Calculated properties

Experimentally, PtGe (Pnma) has a = 5.719, b = 3.697, c = 6.084 Å (diffraction, on the paper's own axes).
Q: What does r²SCAN give for MnP-type PtGe?
A: The lattice constant a is 5.777 Å, the lattice constant b is 3.717 Å, the lattice constant c is 6.114 Å, the density is 13.54 g/cm³, the mean distance to the nearest neighbour is 2.482 Å and the shortest distance from Pt to its first shell of neighbours is 2.482 Å.

Task: estimate the r²SCAN result for Cr3MnGa2 in P4mm.
Answer: lattice constant a 2.912 Å, lattice constant c 8.507 Å, density 8.063 g/cm³ and mean distance to the nearest neighbour 2.431 Å

Q: What does HSE give for SnPb<sub>3</sub>STe<sub>3</sub> in R3m?
A: The lattice constant a is 4.478 Å, the lattice constant c is 44.04 Å, the density is 7.524 g/cm³, the mean distance to the nearest neighbour is 3.109 Å, the shortest distance from Te to its first shell of neighbours is 3.124 Å and the longest distance from Te to its first shell of neighbours is 3.306 Å.

Q: What does r²SCAN give for HgMgO<sub>2</sub> in R-3m (+2.4% uniaxial strain along [0001])?
A: The lattice constant a is 3.178 Å, the lattice constant c is 18.56 Å, the density is 7.886 g/cm³, the mean distance to the nearest neighbour is 2.046 Å, the longest distance from O to its first shell of neighbours is 2.126 Å and the mean transverse strain is -0.567 %.

In experiments on NbTe2 (C2/m), a = 19.321, b = 3.634, c = 9.308 Å (295 K, powder XRD, on the paper's own axes) and the density is 7.6 g/cm³.
Task: estimate the r²SCAN+D3(BJ) result for monoclinic NbTe<sub>2</sub> in C2/m.
Answer: lattice constant a 14.70 Å, lattice constant b 3.668 Å, lattice constant c 9.401 Å, density 7.300 g/cm³, mean distance to the nearest neighbour 2.742 Å and β of the conventional cell 110.4 °

Q: What does GGA-PBEsol give for Pt<sub>4</sub>Ni in C2/m?
A: The lattice constant a is 4.725 Å, the lattice constant b is 2.735 Å, the lattice constant c is 11.14 Å, the density is 19.54 g/cm³, the mean distance to the nearest neighbour is 2.633 Å and the mean distance from Ni to its 12 nearest neighbours is 2.650 Å.

Q: What does r²SCAN+D3(BJ) give for VZrI<sub>6</sub> in P-31m (at 8 GPa) (remark: not the ground state)?
A: The lattice constant a is 6.543 Å, the lattice constant c is 6.314 Å, the density is 6.409 g/cm³, the mean distance to the nearest neighbour is 2.751 Å, the shortest distance from Zr to its first shell of neighbours is 2.794 Å and the longest distance from Zr to its first shell of neighbours is 2.794 Å.

Task: estimate the r²SCAN+D3(BJ) result for In3GaTe2SeS in Cm.
Answer: lattice constant a 17.91 Å, lattice constant b 4.061 Å, lattice constant c 7.021 Å, density 5.158 g/cm³, mean distance to the nearest neighbour 2.595 Å and β of the conventional cell 100.2 °

Q: What does r²SCAN give for Al<sub>4</sub>In<sub>3</sub>P<sub>6</sub>As in R3m?
A: The lattice constant a is 4.021 Å, the lattice constant c is 69.07 Å, the density is 3.673 g/cm³ and the mean distance to the nearest neighbour is 2.417 Å.

Experimentally, Pd3Na2O4 (Immm) has a density of 6.49 g/cm³ (orthorhombic, X-ray density, X-ray diffraction).
Task: estimate the HSE result for Pd<sub>3</sub>Na<sub>2</sub>O<sub>4</sub> in Immm.
Answer: lattice constant a 3.042 Å, lattice constant b 5.442 Å, lattice constant c 13.27 Å, density 6.489 g/cm³, mean distance to the nearest neighbour 2.102 Å and mean distance from Na to its 4 nearest neighbours 2.352 Å

Experimentally, BaCuAs (P63/mmc) has a = 4.372 Å (X-ray diffraction).
Q: What does GGA-PBEsol give for BaCuAs in P63/mmc?
A: The lattice constant a is 4.287 Å, the lattice constant c is 9.129 Å, the density is 6.304 g/cm³ and the mean distance to the nearest neighbour is 2.772 Å.

Q: What does r²SCAN give for In<sub>2</sub>Au<sub>2</sub>Sb in P-3m1 (-3% uniaxial strain along [11-20])?
A: The lattice constant a is 4.550 Å, the lattice constant c is 6.922 Å, the density is 10.30 g/cm³, the mean distance to the nearest neighbour is 2.809 Å, the shortest distance from Au to its first shell of neighbours is 2.766 Å and the longest distance from Au to its first shell of neighbours is 3.003 Å.

Task: estimate the r²SCAN result for ZnMgO<sub>2</sub> in Pmc2<sub>1</sub>.
Answer: lattice constant a 3.265 Å, lattice constant b 5.614 Å, lattice constant c 5.153 Å, density 4.279 g/cm³ and mean distance to the nearest neighbour 1.965 Å

Task: estimate the r²SCAN result for Sr2IrPtC2 in Pmmm.
Answer: lattice constant a 3.844 Å, lattice constant b 3.828 Å, lattice constant c 8.118 Å, density 8.153 g/cm³, mean distance to the nearest neighbour 2.200 Å and mean distance from C to its 2 nearest neighbours 1.918 Å

Task: estimate the r²SCAN result for PtCo<sub>4</sub> in I4/m.
Answer: lattice constant a 5.747 Å, lattice constant c 3.598 Å, density 12.04 g/cm³, mean distance to the nearest neighbour 2.485 Å and mean distance from Pt to its 12 nearest neighbours 2.580 Å

Task: estimate the HSE result for Sn<sub>2</sub>CaTe<sub>3</sub> in Immm.
Answer: lattice constant a 4.516 Å, lattice constant b 6.364 Å, lattice constant c 13.59 Å, density 5.615 g/cm³, mean distance to the nearest neighbour 3.182 Å and mean distance from Sn to its 6 nearest neighbours 3.191 Å

Measurements on O2 (α, C2/m) at ambient pressure find a density of 1.53 g/cm³ (crystallographic).
Q: What does HSE06+D3 give for alpha-O in C2/m (at 1.5 GPa)?
A: The lattice constant a is 5.694 Å, the lattice constant c is 4.080 Å, the density is 1.702 g/cm³, the shortest distance from O to its first shell of neighbours is 1.208 Å, the longest distance from O to its first shell of neighbours is 1.208 Å and the change in volume is -17.21 %.

Q: What does r²SCAN give for CrMo<sub>3</sub> in Immm?
A: The lattice constant a is 3.086 Å, the lattice constant b is 4.364 Å, the lattice constant c is 8.704 Å, the density is 9.626 g/cm³, the mean distance to the nearest neighbour is 2.656 Å and the shortest distance from Mo to its first shell of neighbours is 2.650 Å.

Task: estimate the HSE result for CdMgSTe in P3m1.
Answer: lattice constant a 4.358 Å, lattice constant c 7.085 Å, density 4.223 g/cm³, mean distance to the nearest neighbour 2.559 Å, shortest distance from S to its first shell of neighbours 2.438 Å and longest distance from S to its first shell of neighbours 2.622 Å

Task: estimate the r²SCAN+D3(BJ) result for W4S5Se3 in P3m1 (at 1 GPa).
Answer: lattice constant a 3.205 Å, lattice constant c 24.95 Å, density 8.473 g/cm³, mean distance to the nearest neighbour 2.443 Å, shortest distance from Se to its first shell of neighbours 2.509 Å and longest distance from Se to its first shell of neighbours 2.516 Å

Q: What does HSE give for CuSrO<sub>6</sub>I in P312 (+0.75% uniaxial strain along [1-100])?
A: The lattice constant a is 5.129 Å, the lattice constant c is 5.399 Å, the density is 5.076 g/cm³, the mean distance to the nearest neighbour is 1.957 Å, the shortest distance from Sr to its first shell of neighbours is 2.530 Å and the longest distance from Sr to its first shell of neighbours is 2.532 Å.

Measurements on YLaO3 (Pnma) find a = 6.086, b = 8.511, c = 5.89 Å (powder, diffraction, on the paper's own axes).
Task: estimate the r²SCAN result for orthorhombic YLaO<sub>3</sub> (at 9 GPa).
Answer: lattice constant a 6.003 Å, lattice constant b 8.314 Å, lattice constant c 5.790 Å, density 6.340 g/cm³, mean distance to the nearest neighbour 2.237 Å and shortest distance from La to its first shell of neighbours 2.328 Å

Q: What does r²SCAN give for AlGaPAs in R3m (-1% uniaxial strain along [0001])?
A: The lattice constant a is 3.943 Å, the lattice constant c is 19.09 Å, the density is 3.927 g/cm³, the mean distance to the nearest neighbour is 2.381 Å, the shortest distance from As to its first shell of neighbours is 2.422 Å and the longest distance from As to its first shell of neighbours is 2.440 Å.

In the lab, MgO (periclase, Fm-3m) at ambient pressure shows a density of 3.58 g/cm³ (298 K).
Q: What does r²SCAN give for h-BN-type MgO (at 8 GPa)?
A: The lattice constant a is 3.418 Å, the lattice constant c is 4.110 Å, the density is 3.219 g/cm³, the mean distance to the nearest neighbour is 1.973 Å, the shortest distance from O to its first shell of neighbours is 1.973 Å and the longest distance from O to its first shell of neighbours is 2.055 Å.